Calculated properties

Q: What does PBEsol give for FeS (P6_3mc) (remark: doubtful: it includes the strain energy of another functional's geometry)?
A: The relative energy vs. the P63/mmc polymorph is 195.7 meV per atom.

Q: What does PET-OMAD-S (machine-learned potential) give for AsMg2PSr (P4mm)?
A: The stiffness matrix element C11 is 85.91 GPa, the stiffness matrix element C12 is 10.41 GPa, the stiffness matrix element C13 is 27.96 GPa, the stiffness matrix element C33 is 61.98 GPa and the stiffness matrix element C44 is -4.53 GPa.

Q: What does PBEsol give for ordered Hf0.5Zr0.5O2 (Cmmm) (-1.5% equibiaxial strain in (001))?
A: The length of lattice vector a is 6.725 Å, the unit-cell parameter b is 6.739 Å, the lattice parameter c is 3.253 Å, the mass density is 7.517 g/cm³, the average nearest-neighbor distance is 2.061 Å and the d_min(Hf–first shell) is 2.048 Å.

Task: estimate the optB88-vdW result for pre-perovskite O3PbTi (I4/m) (-1% [110] uniaxial strain).
Answer: direction-averaged hole mass mh (harmonic mean) 1.397 mₑ, strain energy Es 0.471 meV per atom and longitudinal stress in uniaxial tension (+) or compression (−) -1.001 GPa

Q: What does PBEsol give for V2S3Se (P3m1) (on the lattice of Hf2S3Se)?
A: The net magnetization is 0.3 μB per atom.

Task: estimate the PET-OMat-S (machine-learned potential) result for a 2D sheet of Se2Ta (remark: without LO-TO splitting).
Answer: highest Γ-point phonon frequency 249 1/cm

Task: estimate the PBEsol result for CsFN2W (P4/mmm).
Answer: volume 14 A^3/atom

Task: estimate the r2SCAN result for NbRu2Si2Zr (Pm) (at 2 GPa).
Answer: first-shell Nb bond distance (max.) 3.401 Å and relative change in volume ΔV/V0 -0.881 %

Q: What does PBEsol give for ordered Ta0.5Nb0.5Ru (P4/mmm)?
A: The ΔEf is -0.3 eV atom⁻¹.

Task: estimate the PBEsol result for h-BN (P6_3/mmc) (+0.8% [11-20] uniaxial strain) (remark: doubtful).
Answer: direction-averaged hole mass mh (harmonic mean) 0.939 mₑ

Q: What does PBE give for AlInN3Y (P-3m1) (P-3m1 chemical order, 33% hetero-pairs)?
A: The bulk modulus is 176 GPa.

Task: estimate the PBEsol result for Nb2O5 (Pmm2) (+1% equibiaxial strain in (010), other strain components zero).
Answer: direction-averaged hole mass mh (harmonic mean) 1.901 mₑ and average of the two in-plane principal stresses (tension taken as positive) 5.229 GPa

Q: What does PBEsol give for La2O8SbTa (Cm)?
A: The length of lattice vector a is 14.64 Å, the unit-cell parameter b is 3.959 Å, the lattice parameter c is 5.594 Å, the mass density is 7.258 g/cm³, the average nearest-neighbor distance is 2.027 Å and the cell angle beta (conventional cell) is 90.29 degrees.

Task: estimate the PET-OMAD-S (machine-learned potential) result for Si4Ta3Zr (Pm) (remark: without LO-TO splitting).
Answer: highest Γ-point phonon frequency 430 1/cm

Q: What does PBEsol give for ordered K0.75Li0.25Ge (Pnma)?
A: The volume is 29 A^3/atom.

Task: estimate the AM05 result for GeLuPd (P6_3mc).
Answer: N(E) within ~0.2 eV of EF 0.560 states/eV per atom

When unstrained YSe (Fm-3m) is measured, the band gap is 0 eV (a metal, no gap).
Q: What does PBE give for rock-salt YSe (Fm-3m) (-2% biaxial strain in the (001) plane)?
A: The theoretical band gap is 0.0 eV.

Task: estimate the PBEsol result for O6Pb2TaTi (Fm-3m).
Answer: N(E) within ~0.2 eV of EF 0.295 states/eV per atom

Task: estimate the PET-OMAD-S (machine-learned potential) result for ordered Ge0.375Si0.625 (Cm).
Answer: volume 21 A^3/atom

Task: estimate the r2SCAN result for CPbY3 (Pm-3m).
Answer: ΔEf -0.8 eV atom⁻¹

Q: What does mBJ give for CdCoCr4O8 (F-43m) (with the lattice vectors of CoZnCr4O8)?
A: The net magnetization is 1.1 μB per atom.

Q: What does HSE06@PBE give for Ge3SiO8 (C2/m) (+1.5% uniaxial strain along [100])?
A: The theoretical minimum vertical band gap is 4.115 eV.

Task: estimate the PBE result for C2HfSi (R3m) (+0.5% [1-100] uniaxial strain).
Answer: strain energy Es 0.245 meV per atom and longitudinal stress in uniaxial tension (+) or compression (−) 1.183 GPa

Q: What does r2SCAN+D3(BJ) give for S4Se4Sn3Ti (P-3m1)?
A: The theoretical band gap is 0.5 eV.

Task: estimate the PET-MAD-S 1.6 (machine-learned potential) result for CGe4HfSi4 (R3m).
Answer: lowest zone-center optical phonon frequency (negative if imaginary) -39.44 1/cm

Measurements on Ni2Si (P63/mmc) find a = 3.797, c = 4.898 Å (NiAs type) and a density of 7.88 g/cm³ (θ, hexagonal, X-ray).
Q: What does PBEsol give for hexagonal Ni2Si?
A: The length of lattice vector a is 3.870 Å, the lattice parameter c is 4.916 Å, the mass density is 7.575 g/cm³ and the average nearest-neighbor distance is 2.309 Å.

Experimentally, GaN (P63mc) has a highest zone-centre phonon of 692 cm⁻¹ (300 K, inelastic x-ray scattering).
Q: What does PBEsol give for GaN (remark: without LO-TO splitting)?
A: The highest Γ-point phonon frequency is 680 1/cm.

Q: What does PBEsol give for Bi2TaSbO8 (Cm) (-0.75% biaxial strain in the (010) plane) (remark: doubtful)?
A: The direction-averaged hole mass mh (harmonic mean) is 1.620 mₑ.

Task: estimate the r2SCAN result for beta-BFe.
Answer: N(E) within ~0.2 eV of EF 0.777 states/eV per atom

Task: estimate the PBEsol result for Ag6InSn (P4/mmm).
Answer: theoretical band gap 0.0 eV

Q: What does optB88-vdW give for ordered PtS1.5Se0.5 (P3m1)?
A: The theoretical band gap is 0.6 eV.

Task: estimate the PET-OMat-S (machine-learned potential) result for Fe3NRu (C2).
Answer: volume 11 A^3/atom